Calculated properties

At the r2SCAN meta-GGA level, hexagonal MoAl2 (P6222) shows a formation energy of -0.17 eV atom⁻¹.

At the r2SCAN meta-GGA level, orthorhombic KAgBi2Se4 (Imma) shows a calculated band-gap energy of 0.79 eV.

At the r2SCAN+rVV10 fit to orders level, NaMnP (P4/nmm) (transition: Néel) shows a θCW (fit to energies of magnetic configurations) of -2471 K, a magnon bandwidth from energy mapping of 245 meV and a spin-wave velocity vsw from exchange constants fitted to different magnetic orders of 32.3 km s⁻¹.

According to HSE06 hybrid DFT, cubic FeBe4Al (F-43m) has a calculated band-gap energy of 0.00 eV.

At the r2SCAN meta-GGA level, rhombohedral TlOsF6 (R-3) shows a highest magnetic moment on any atom of 1.41 Bohr magnetons, a volume magnetization μ0M of 0.00 T and an energetic preference for ferromagnetism over the lowest-lying alternative ordering of -1 meV per magnetic atom.

At the GGA-PBE level, La2Pt3Al (R-3m) shows a D_calc of 12.16 g/cc, an energy of cohesion of 5.80 eV atom⁻¹ and a D(EF) of 0.72 per eV per atom.

At the GGA-PBE level, SmAlO3 (R-3c) shows a modulus of rigidity (G) of 119 GPa and a tensile modulus of 294 GPa. Experiment gives SmAlO3 (perovskite, Pnma) a shear modulus of 123 GPa (isotropic aggregate value).

According to r2SCAN meta-GGA, monoclinic Nd2O2(O2) (C2/m) has a volume of 14.4 A^3/atom.

According to r2SCAN+rVV10, NaSiB (P63/mmc) has a D_calc of 2.17 g/cc, a signed distance to the hull of all other phases (positive above) of 68 meV/atom, an energy of cohesion of 4.13 eV atom⁻¹ and a D(EF) of 0.08 per eV per atom.

According to GGA-PBE, hexagonal NiCN2 (P63/mmc) has a formation energy of 0.29 eV atom⁻¹.

At the PBE0 level, cubic Cs2LiInF6 (Fm-3m) shows a calculated Eg^dir of 8.52 eV, a D_calc of 4.96 g/cc and a signed distance to the hull of all other phases (positive above) of 35 meV/atom.

At the r2SCAN+rVV10 level, monoclinic Sn2SiS4 (P21/c) shows a D_calc of 3.83 g/cc, a signed distance to the hull of all other phases (positive above) of 6 meV/atom and an energy of cohesion of 4.06 eV atom⁻¹. Measurements on it find a density of 3.869 g/cm³ (monoclinic, X-ray density).

According to r2SCAN meta-GGA, tetragonal NiMnF4 (I41md) has a maximum altermagnetic splitting ΔE_max of 0.13 eV, an avg. altermagnetic splitting ΔE_avg of 0.038 eV and an altermagnetic (AM) stabilisation energy ΔE = min(E_non-AM) − min(EAM) of 12.4 meV per magnetic atom.

According to r2SCAN meta-GGA, orthorhombic CsCu2Cl3 (Cmcm) has a volume of 26.5 A^3/atom. As measured, it has a volume of 26.32 Å³/atom (diffraction).

At the GGA-PBE level, tetragonal Ti2Nb7V (P4mm) shows a magnetization M of 0.00 μB per atom.

According to r2SCAN meta-GGA, tetragonal HfPt5As (P4/mmm) has a formation energy of -0.77 eV atom⁻¹.

According to r2SCAN meta-GGA, tetragonal TlPb2Bi (I-4m2) has a volume of 31.3 A^3/atom.

According to r2SCAN meta-GGA, tetragonal PdCuAuZn2 (P4/nmm) (without spin polarization) has a volume of 14.1 A^3/atom.

According to HSEsol, CsCl-type RuSi has a formation energy of -0.89 eV atom⁻¹. As measured, RuSi (phase not stated) has a formation enthalpy of -84.5 kJ/mol, or -0.438 eV/atom (298 K).

At the r2SCAN meta-GGA level, tetragonal Gd2LuPt2 (P4/mbm) shows a magnetization M of 0.00 μB per atom.

According to r2SCAN meta-GGA, B2 LuZn has a modulus of rigidity (G) of 45 GPa and a tensile modulus of 113 GPa.

According to r2SCAN meta-GGA, KGaH4 (Pnma) has a calculated band-gap energy of 5.56 eV.

At the G₀W₀@r2SCAN level, tetragonal Rb2MgSiS4 (I-42m) (start: r²SCAN) shows a lowest direct r2SCAN+G0W0 bandgap of 5.84 eV and a lowest direct bandgap relative to the fundamental bandgap (one-shot GW from r2SCAN) of 0.07 eV.

At the r2SCAN meta-GGA level, orthorhombic NiFeO(AsO4) (Imma) shows a highest magnetic moment on any atom of 3.85 Bohr magnetons, a volume magnetization μ0M of 0.00 T and an energetic preference for ferromagnetism over the lowest-lying alternative ordering of -75 meV per magnetic atom.

At the r2SCAN meta-GGA level, ThFe2Co3 (Cmmm) shows a volume of 14.8 A^3/atom.

At the PBE force theorem, Monte Carlo level, rhombohedral Ti7Fe9Si2 (R-3m) (transition: Curie) shows a Curie temperature from the magnetic force theorem of 708 K.

According to vdW-DF-cx, KCaBiI6 (R3) has a D_calc of 4.45 g/cc and a signed distance to the hull of all other phases (positive above) of 86 meV/atom.

At the HSE06 hybrid DFT level, orthorhombic CsYbI3 (Pnma) shows a calculated Eg^dir of 3.52 eV.

According to r2SCAN+U, rhombohedral Ba2Ni3O8 (R-3m) has a volume of 13.3 A^3/atom.

At the r2SCAN meta-GGA level, Li4(PO4)F (P21) shows a calculated band-gap energy of 7.00 eV.

According to r2SCAN+U, orthorhombic V2O4·H2O (Fmm2) has a formation energy of -1.87 eV atom⁻¹.

According to r2SCAN meta-GGA, tetragonal Tb3Ga (I-42m) (without spin polarization) has a D_calc of 8.04 g/cc and a D(EF) of 1.451 per eV per atom.